PET-OMat (a learned potential that was trained on PBE), at its own relaxed structure and not DFT's predicts that antifluorite Li2S [Fm-3m] has an E<sub>f</sub> of -1.4 eV per atom. As measured, it has a formation enthalpy of -447 kJ/mol (cubic).
r2SCANh gives Re<sub>2</sub>Al [I4/mmm] an E<sub>f</sub> of -0.4 eV per atom.
rev-vdW-DF2 predicts that rhombohedral CrBr<sub>3</sub> has an E<sub>f</sub> of -0.8 eV per atom. In the lab, CrBr3 (R-3) shows a formation enthalpy of -427 kJ/mol (298 K).
DFT-LDA gives FeTe2O5Br [P21/c] (remark: it relaxed far from the starting structure) an E<sub>f</sub> of -1.2 eV per atom.
DFT (PBE) gives tetragonal LaC<sub>2</sub> an E<sub>f</sub> of -0.2 eV per atom. Measurements on it find a formation enthalpy of -17 kcal/mol (298 K).
PBE0 gives cubic KTaO<sub>3</sub> an E<sub>f</sub> of -2.8 eV per atom. Experiment gives it a formation enthalpy of -1408 kJ/mol (perovskite, powder, calorimetry).
BEEF-vdW, with its ensemble's spread gives Ni<sub>3</sub>P [I-4] an E<sub>f</sub> of -0.4 eV per atom. In the lab, Ni3P (I-4) shows a formation enthalpy of -50.2 kcal/mol (298 K).
r2SCAN+D3 predicts that La<sub>3</sub>LuSe<sub>6</sub> [Pnnm] has an E<sub>f</sub> of -2.3 eV per atom.
revPBE predicts that celestite (SrSO<sub>4</sub>) has an E<sub>f</sub> of -2.0 eV per atom. Experiment gives it a formation enthalpy of -1450 kJ/mol, or -2.5053 eV/atom (celestite, 298.15 K).
optB88-vdW gives defect chalcopyrite CdIn2Te4 [I-4] an E<sub>f</sub> of -0.4 eV per atom.
r2SCAN meta-GGA predicts that Li<sub>2</sub>In<sub>2</sub>SiS<sub>6</sub> [Cc] has an E<sub>f</sub> of -1.0 eV per atom.
r2SCAN0 predicts that CeCu₂Si₂ (cerium copper silicide) [I4/mmm] has an E<sub>f</sub> of -0.7 eV per atom.
revTPSS predicts that α-P<sub>4</sub>S<sub>3</sub> [Pnma] (remark: it relaxed far from the starting structure) has an E<sub>f</sub> of -0.2 eV per atom. When it is measured, the formation enthalpy is -155 kJ/mol (298 K, relative to red phosphorus).
DFT (PBEsol) predicts that hexagonal FeGe has an E<sub>f</sub> of -0.2 eV per atom.
optB88-vdW gives KBO<sub>2</sub> [R-3c] an E<sub>f</sub> of -2.5 eV per atom. When it is measured, the formation enthalpy is -981.6 kJ/mol, or -2.543 eV/atom (298.15 K).
DFT (PBE) predicts that rutile-type OsO<sub>2</sub> has an E<sub>f</sub> of -0.9 eV per atom. Experiment gives it a formation enthalpy of -70.4 kcal/mol, or -1.02 eV/atom (298 K).
MS2 gives PrLuSe<sub>3</sub> [Cmcm] an E<sub>f</sub> of -2.0 eV per atom.
r2SCAN+D4 predicts that cubic spinel CdIn<sub>2</sub>O<sub>4</sub> has an E<sub>f</sub> of -1.7 eV per atom.
r2SCAN+rVV10, corrected for spin-orbit coupling gives CaTe<sub>2</sub>O<sub>5</sub> [P2<sub>1</sub>/c] an E<sub>f</sub> of -1.8 eV per atom.
DFT (PBEsol) predicts that Heusler Ru<sub>2</sub>HfSn has an E<sub>f</sub> of -0.6 eV per atom.
PBE+D3 gives CsCl-type TiCo an E<sub>f</sub> of -0.4 eV per atom. When it is measured, the formation enthalpy is -82.6 kJ/mol (298 K, direct synthesis calorimetry).
vdW-DF3-opt2 gives Cr<sub>3</sub>Si [Pm-3n] an E<sub>f</sub> of -0.3 eV per atom. As measured, it has a formation enthalpy of -30 kcal/mol, or -0.325 eV/atom (298 K).
OFR2 gives CrP<sub>4</sub> [C2/c] an E<sub>f</sub> of -0.3 eV per atom.
r2SCAN-L predicts that K<sub>2</sub>CuGa<sub>3</sub>Se<sub>6</sub> [C2/c] has an E<sub>f</sub> of -0.9 eV per atom.